Simulation summary

MgScAlO4 in R3m (at 4 GPa) was studied in DFT-PBEsol, where its unit-cell parameter a equals 3.219 Å, its length of lattice vector c equals 24.64 Å, its crystallographic density D$_{x}$ equals 3.610 g/cm3, its mean nearest-neighbor separation equals 1.915 Å, its shortest Al–neighbor distance in the first coordination shell equals 1.841 Å and its distance from aluminum to the furthest atom in its first coordination sphere equals 1.859 Å. HgMgSeTe in Pmm2 was studied in PET-OMAD-S (machine-learned potential), where its volume equals 30.6 Å³/atom. PdAgCu$_{2}$ in P4/mmm, #123 (+0.75% biaxial strain in the (001) plane) was studied in SevenNet-0 (machine-learned potential), where its volume equals 14.3 Å³/atom. PtTeSe in P3m1, #156 was studied in DFT (LDA), where its density of electronic states g(E) within roughly 0.2 eV on either side of the Fermi level equals 0.349 states/eV per atom and its mean magnitude of the group velocity on the Fermi surface equals 5.091 10⁵ m/s. Cd$_{2}$ZnCl$_{6}$ in P$\bar{3}$m1, #164 (+4.5% uniaxial strain along [11-20]) was studied in PBE+D3(BJ), where its electron effective mass equals 0.38 mₑ. LaB$_{6}$ in Pm$\bar{3}$m, #221 (at 2 GPa) was studied in DFT-r2SCAN, where its volume equals 10.1 Å³/atom. In the lab, LaB6 (Pm-3m) at ambient pressure shows a volume of 10.26 Å³/atom (diffraction). cubic CsSnBr$_{3}$ in Pm$\bar{3}$m, #221 (+2.4% biaxial strain in the (001) plane) was studied in GW (G0W0 from PBE), where its calculated band gap equals 1.11 eV. Ba2ZrTiO6 in P4/mmm (-1% uniaxial strain along [001]) was studied in DFT-PBEsol, where its volume equals 13.5 Å³/atom.